formula & space group & theory & remark & result & expt. \\
\hline
CuSO4·H2O & P-1 & PBE & - & max. atomic moment 0.65 μ_B; J$_{s}$ 0.00 T; ferromagnetic stabilization energy relative to the lowest competing magnetic order -2 meV per magnetic atom & - \\
Mg3NiS4 & R-3m & r2SCAN & the magnetic order is undecided & max. atomic moment 1.48 μ_B; J$_{s}$ 0.17 T; ferromagnetic stabilization energy relative to the lowest competing magnetic order 0.0 meV per magnetic atom & - \\
LiFeSe$_{2}$ & I$\bar{4}$2d & r2SCAN & - & max. atomic moment 3.50 μ_B; J$_{s}$ 0.00 T; ferromagnetic stabilization energy relative to the lowest competing magnetic order -443 meV per magnetic atom & - \\
NaCrTe2 & R-3m & r2SCAN & - & max. atomic moment 3.23 μ_B; J$_{s}$ 0.00 T; ferromagnetic stabilization energy relative to the lowest competing magnetic order -1 meV per magnetic atom & NaCrTe2 (P-3m1): saturation moment per atom = 0.65 μB (single crystal, in a saturating field, 2 K, SQUID magnetometry) \\
VBN$_{2}$ & C2/m & r2SCAN & - & max. atomic moment 1.48 μ_B; J$_{s}$ 0.00 T & - \\
ZnCoMnO$_{3}$ & Cc & r2SCAN & the magnetic order is undecided & max. atomic moment 3.89 μ_B; J$_{s}$ 0.32 T; absolute DOS spin polarization at E$_{F}$ 99 %; ferromagnetic stabilization energy relative to the lowest competing magnetic order -129 meV per magnetic atom & - \\
Cu$_{2}$Mn$_{3}$Te$_{4}$ & I$\bar{4}$2m & r²SCAN+rVV10 & - & max. atomic moment 4.26 μ_B; J$_{s}$ 0.00 T; ferromagnetic stabilization energy relative to the lowest competing magnetic order -230 meV per magnetic atom & - \\
PbCu$_{6}$O$_{8}$ & Fm$\bar{3}$m & r2SCAN & - & max. atomic moment 0.55 μ_B; J$_{s}$ 0.00 T; ferromagnetic stabilization energy relative to the lowest competing magnetic order -83 meV per magnetic atom & - \\
Zr$_{6}$FeSn$_{2}$ & P$\bar{6}$2m & r2SCAN & - & max. atomic moment 1.82 μ_B; J$_{s}$ 0.00 T; absolute DOS spin polarization at E$_{F}$ 0.0 %; ferromagnetic stabilization energy relative to the lowest competing magnetic order -6 meV per magnetic atom & - \\
Cs2LiCrI6 & P-3m1 & r²SCAN+rVV10 & - & max. atomic moment 3.08 μ_B; J$_{s}$ 0.00 T; ferromagnetic stabilization energy relative to the lowest competing magnetic order -4 meV per magnetic atom & - \\
Ag$_{2}$MnTe$_{2}$ & Ibam & PBE & - & max. atomic moment 3.48 μ_B; J$_{s}$ 0.00 T; absolute DOS spin polarization at E$_{F}$ 0.0 %; ferromagnetic stabilization energy relative to the lowest competing magnetic order -322 meV per magnetic atom & - \\
ThCr2Si2-type TlCo$_{2}$Se$_{2}$ & - & r²SCAN+rVV10 & - & max. atomic moment 2.16 μ_B; J$_{s}$ 0.00 T; absolute DOS spin polarization at E$_{F}$ 0.0 %; ferromagnetic stabilization energy relative to the lowest competing magnetic order -10 meV per magnetic atom & ordered moment = 0.46 μB (for Co, incommensurate helical structure, moments in ab-plane, neutron diffraction) \\
LaTiGe & P4/nmm & r2SCAN & - & max. atomic moment 0.81 μ_B; absolute DOS spin polarization at E$_{F}$ 21 % & - \\
MnRuRhSb & F-43m & r2SCAN & - & max. atomic moment 3.92 μ_B; J$_{s}$ 0.96 T; absolute DOS spin polarization at E$_{F}$ 94 %; ferromagnetic stabilization energy relative to the lowest competing magnetic order 57 meV per magnetic atom & - \\
Ta$_{3}$Fe$_{2}$Si$_{3}$C & P6$_{3}$/mcm & PBE & - & max. atomic moment 1.67 μ_B; J$_{s}$ 0.00 T; absolute DOS spin polarization at E$_{F}$ 0.0 %; ferromagnetic stabilization energy relative to the lowest competing magnetic order -21 meV per magnetic atom & - \\
NiTiTa$_{2}$O$_{8}$ & Cmm2 & PBE & - & max. atomic moment 1.53 μ_B; J$_{s}$ 0.00 T; ferromagnetic stabilization energy relative to the lowest competing magnetic order -17 meV per magnetic atom & - \\